Measurements on NaP (P212121) find a volume of 21.60 Å³/atom (diffraction). Within r2SCAN meta-GGA, sodium monophosphide (space group #19) (without spin polarization) is found to have a V/N of 21.3 Å³/atom.

Within r2SCAN meta-GGA, Ti<sub>8</sub>MoC<sub>6</sub>Sb<sub>2</sub> (space group #7) is found to have a V/N of 13.5 Å³/atom.